Computed values

crystal & space group & system & method & formation energy [eV per atom] & experiment \\
\hline
Mg$_{15}$Os$_6$Sb$_2$H$_{36}$ & Pm & - & r²SCAN & -0.4 & - \\
BaPbTi$_2$O$_6$ & P4mm & - & r²SCAN & -3.0 & - \\
Hf2Bi & C2/m & no spin & r2SCAN+rVV10 & -0.2 & - \\
Lu$_2$OCl$_4$ & P4$_2$/nnm & - & r²SCAN & -2.8 & - \\
Ti$_4$VTe$_4$ & I4/m & - & r²SCAN & -0.7 & - \\
Hf(HPO3)2 & P21/c & - & r2SCAN+rVV10 & -2.3 & - \\
rock-salt ThS & - & - & r2SCAN+rVV10 & -2.1 & formation enthalpy -395.4 kJ/mol (298.15 K) \\
Mg2Au3PaO6 & C2/m & - & r²SCAN & -2.1 & - \\
NaPa9 & C2/m & - & r²SCAN & 0.1 & - \\
AlB2-type YbB$_2$ & - & - & GGA-PBE & -0.4 & - \\
Ba$_3$AuH$_5$ & P4/mmm & - & r²SCAN & -0.6 & - \\
parascandolaite (KMgF$_3$) & - & - & r2SCAN+rVV10 & -3.6 & - \\
ThOI$_2$ & R3m & - & r2SCAN+rVV10 & -2.5 & ThOI2 (phase not stated): formation enthalpy -237.6 kcal/mol, or -2.576 eV/atom (298 K) \\
ScTi$_2$As$_3$Se$_6$ & P-31m & - & r²SCAN & -1.0 & - \\
grossular (Ca$_3$Al$_2$Si$_3$O$_{12}$) & - & - & HSE06+D3 & -3.3 & formation enthalpy -6624.9 kJ/mol (grossularite, 298.15 K) \\
Os$_3$IrB$_4$ & Pmm2 & - & r²SCAN & -0.2 & - \\
NiAl$_{12}$ & I4/mmm & - & r²SCAN & -0.1 & - \\
orthorhombic CaGeO$_3$ perovskite & - & - & r²SCAN & -2.5 & CaGeO3 (P-1): formation enthalpy -1280 kJ/mol (298 K, thermochemical tables) \\
AlZrTe & I4/mmm & - & r2SCAN+rVV10 & -0.7 & - \\
SrBeO2 & I-42d & - & r²SCAN & -2.8 & - \\
CeSbNSe2 & P4/nmm & - & r2SCAN+rVV10 & -1.1 & - \\
PbF$_4$ & I4/mmm & - & optB86b-vdW & -1.9 & formation enthalpy -222.3 kcal/mol (single crystal, 298 K) \\
CaScGe & I4/mmm & - & r²SCAN & -0.7 & - \\
CaMg$_2$F$_6$ & P-31m & - & r²SCAN & -4.0 & - \\
Na$_2$WO$_4$ & Fddd & - & r²SCAN & -2.3 & Na2WO4 (Fd-3m): formation enthalpy -1545 kJ/mol (reaction calorimetry) \\
EuF$_3$ & P6$_3$/m & - & r²SCAN & -4.0 & EuF3 (orthorhombic, Pnma): formation enthalpy -1619.2 kJ/mol, or -4.1955 eV/atom (298 K) \\
Ti3Ge & I-4 & - & r²SCAN & -0.5 & - \\
chalcopyrite MgSiP$_2$ & I-42d & - & r2SCAN+rVV10 & -0.5 & - \\
Sc$_3$TiAs$_4$ & Pm-3m & - & r2SCAN+rVV10 & -1.4 & - \\
BaSn$_3$ & Pm-3m & - & GGA-PBE & -0.4 & BaSn3 (P63/mmc): formation enthalpy -0.49 eV/atom (relative to gray tin) \\
Cs$_4$Li$_3$F$_7$ & C2/c & - & r²SCAN & -3.0 & - \\
BeGaAsI & I-4m2 & - & HSE06+D3 & -0.3 & - \\